Calculated properties

compound & symmetry & system & lab value & theory & result \\
\hline
sodium tetratungstate & C2, #5 & - & Na2W4O13 (P-1): band gap 3.1 eV & HSE06 & calculated bandgap energy 3.19 eV \\
calcium palladium hydride (Ca₂PdH₅) & I4mm, #107 & - & - & r²SCAN & magnetic moment 0.00 μ_B/atom \\
molybdenum(IV) telluride & P6₃/mmc, #194 & - & electronic permittivity 8.4 (2H, along c, 77 K, derived from reflectance at 1.6 um, liquid-nitrogen temperature) & HSE06+D3 & ε∞ 16.49; lowest zone-centre optical mode frequency 38 cm^-1; highest zone-centre phonon wavenumber with the longitudinal-optical (LO) correction 314 cm^-1 \\
CaGeN2 & I-42d & - & - & GW (G0W0 from r2SCAN) & calculated bandgap energy 4.33 eV \\
mixed-valence perovskite CsAuCl₃ & - & - & - & r2SCAN+rVV10 & density 4.98 g/cm³; formation energy ΔEcp relative to the most competing phases -29 meV/atom; energy of cohesion 3.03 eV/atom \\
ilmenite sodium metabismuthate & R3̄, #148 & - & - & r²SCAN & calculated Kane energy at the minimum direct band gap 0.00 eV; calculated absorption onset offset E_onset − Eg 0.36 eV \\
mercury thioindate & Fd3̄m, #227 & - & - & r2SCAN+rVV10 & E_form -0.65 eV/atom \\
lanthanum oxytelluride & I4/mmm, #139 & gap: HSE06 & - & the Bethe-Salpeter equation (on r2SCAN's bands) & BSE-calculated electron–hole binding energy of the lowest-lying spin-singlet exciton 0.294 eV; energy of the first bright exciton relative to the lowest singlet exciton 0.000 meV; splitting between the lowest singlet and the first non-dark singlet 0.000 meV; total oscillator strength density of the lowest-lying bright exciton 1.69 per nm³; first bright exciton's oscillator strength in its most strongly absorbed polarisation 2.5 per nm³; singlet–triplet energy gap ΔEST 37.1 meV \\
La-Al compound LaAl & Pm3̄m, #221 & - & - & r²SCAN & volume per atom 27.7 A^3/atom \\
strontium titanium trioxide & R3m, #160 & - & - & r²SCAN & magnetic moment 0.00 μ_B/atom \\
2H-LiNbS₂ & P6₃/mmc, #194 & - & - & HSE06 & calculated smallest direct band-gap energy Eg,dir 2.02 eV; density 4.37 g/cm³; formation energy ΔEcp relative to the most competing phases -82 meV/atom \\
ThGeSe & I4/mmm, #139 & - & - & anisotropic Eliashberg theory in PBEsol & Tc obtained by solving the anisotropic Eliashberg equations 0.7 K \\
Hg2CdBr6 & C222 & - & - & r2SCAN+rVV10 & density 5.62 g/cm³; energy of cohesion 1.95 eV/atom \\
cadmium tantalum sulfide (CdTaS₂) & P6̄m2, #187 & - & - & rev-vdW-DF2 & E_form -0.88 eV/atom \\
barium calcium lanthanum selenide (Ba₃CaLa₈Se₁₆) & P4̄, #81 & - & - & r2SCAN+rVV10 & static dielectric constant κ 20.0 \\
Ca-Au-Zn compound CaAuZn & Pnma, #62 & wavelength: 633, thickness: 10 & - & r2SCAN, from the optical spectrum & plasma frequency of the conduction electrons 5.05 eV \\
Nb5Sb2Te2 & C2/m & - & - & PBEsol & full-QHA αV/3 at 300 K (PBEsol) 8.8 ppm/°C; magnitude ratio of negative to positive mode contributions to the CTE at 300 K (PBEsol) 0.0 %; PBEsol thermal expansion mismatch with 8 × 10⁻⁶/K (average linear coefficient from 300 to 1000 K) 0.8 ppm/°C \\
lead bismuth telluride (PbBi₂Te₂) & P3̄m1, #164 & - & - & PBEsol & density 8.68 g/cm³; electronic DOS g(EF) 0.03 per eV per atom \\
potassium scandium vanadium oxide (K₃Sc₂V₃O₁₂) & C2/c, #15 & - & - & r²SCAN & density 3.19 g/cm³; formation energy ΔEcp relative to the most competing phases -1 meV/atom; energy of cohesion 5.81 eV/atom \\
barium gallium tin hydride (BaGaSnH) & P3m1, #156 & - & - & r2SCAN+rVV10 & E_form -0.65 eV/atom \\
Ge2TeSe & P63mc & - & - & r2SCAN with independent particles and G0W0's gap, at long wavelengths & zero-frequency birefringence at the independent-particle level 0.948; long-wavelength refractive index (IPA) 4.31 \\
AlGeTe3 & R-3 & temperature: 300, doping: 19 & - & r2SCAN with spin-orbit coupling & conductivity mass of electrons (n = 10¹⁹ cm⁻³, T = 300 K) 0.38 m0; n-type PF_max (300 K, τ = 10 fs) 15.4 μW/(cm K²); doping-optimised n-type power factor along the most favourable axis at 300 K for a 10 fs scattering time 22.1 μW/(cm K²); conductivity effective mass m*c for 10¹⁹ cm⁻³ p-type doping at 300 K 0.38 m0; maximum p-type power factor at 300 K (τ = 10 fs) 13.4 μW/(cm K²); p-type PF_max (best axis, 300 K, τ = 10 fs) 17.5 μW/(cm K²) \\
NaMg4GaP4 & C2/m & - & - & LAK & magnetic moment 0.00 μ_B/atom \\
CaBiO₂Cl & P2₁/m, #11 & - & - & HSE06 & calculated smallest direct band-gap energy Eg,dir 4.58 eV \\
TlSbSe2 & P21/m & - & - & a symmetry test for polarity (on r2SCAN+rVV10's structure) & intrinsic coercive electric field Ec 0.0 MV/cm \\
cesium rubidium bromide (CsRbBr₆) & P2₁, #4 & - & - & HSE06 & calculated bandgap energy 2.89 eV \\
AgAuSb2 & P-3m1 & - & - & r²SCAN & density 9.54 g/cm³; electronic DOS g(EF) 0.438 per eV per atom \\
lithium magnesium osmium hydride (LiMgOsH₆) & P4̄m2, #115 & - & - & r²SCAN & density 5.08 g/cm³; formation energy ΔEcp relative to the most competing phases 174 meV/atom; energy of cohesion 3.01 eV/atom; electronic DOS g(EF) 0.19 per eV per atom \\
β-NaFeO2-type zinc germanium dinitride & - & - & - & r²SCAN & magnetic moment 0.00 μ_B/atom \\
barium nitridoborate & Pnna, #52 & - & - & HSE06 & calculated smallest direct band-gap energy Eg,dir 2.33 eV \\
cesium beryllium borate fluoride & R32, #155 & - & optical gap 8.23 eV (UV absorption edge) & r2SCAN+rVV10 & calculated bandgap energy 6.67 eV \\
Cu2MgSiS4 & Pmn21 & - & density 3.392 g/cm³ (orthorhombic, from X-ray cell) & r²SCAN & density 3.43 g/cm³; formation energy ΔEcp relative to the most competing phases 2 meV/atom; energy of cohesion 4.09 eV/atom \\